Simulation summary

Compound  Space group  Case  Functional  Remark  Result  measured
Sn₄Pb  I4/m  -  DFT-HSE06  doubtful  density of states within about 0.4 eV of the Fermi energy 0.411 states/eV per atom  -
chalcopyrite ZnGeP₂  -  (001) in-plane biaxial strain of +3.6%  PBEsol on HSE06 bands with spin–orbit coupling  -  hole mobility μ_h at room temperature (averaged over directions) 1084 cm²/Vs; mean μ_p within the strained plane at room temperature 774.4 cm²/Vs; hole mobility μ_h normal to the plane of strain at room temperature 1702 cm²/Vs  unstrained ZnGeP2 (I-42d): hole mobility = 20 cm²/(V s) (295 K)
Ca4Sc2Ga4O13  I-42m  -  DFT-PBEsol  -  average high-frequency dielectric constant 3.126; n_∞ (orientational average) 1.768; Δn (n_e − n_o) -0.003  -
Ga₆P₄AsSb  P3m1  -  PET-OMAD-S (machine-learned potential)  -  lowest q = 0 optical phonon frequency ν_opt (minus sign if imaginary) 36.63 cm⁻¹; Tr(κ_L)/3 at room temperature 14.52 W m-1 K-1; in-plane (⊥ c) lattice thermal conductivity at room temperature 17.76 W m-1 K-1; lattice contribution to the c-axis thermal conductivity at room temperature 8.035 W m-1 K-1; average lattice thermal conductivity of the isotopically pure crystal at room temperature 14.97 W m-1 K-1  -
La₂TaNb₃Au₄  C222  lattice fixed to that of La₂TaNb₃Ir₄  DFT-r2SCAN  -  lowest q = 0 optical phonon frequency ν_opt (minus sign if imaginary) -89.69 cm⁻¹  -
Mo₂TiS₃Se₃  P3m1  lattice fixed to that of Hf₂TiS₃Se₃  rVV10  -  density of states within about 0.2 eV of the Fermi energy 0.574 states/eV per atom  -
Ni₃SeO₅  R3  -  DFT-HSE06  doubtful: it includes the strain energy of another functional's geometry  formation enthalpy -0.58 eV/atom  -
SnSi₃  P6̄m2  uniaxial strain ε = +0.5% along [0001]  DFT-r2SCAN  -  mean strain normal to the load axis -0.084 %  -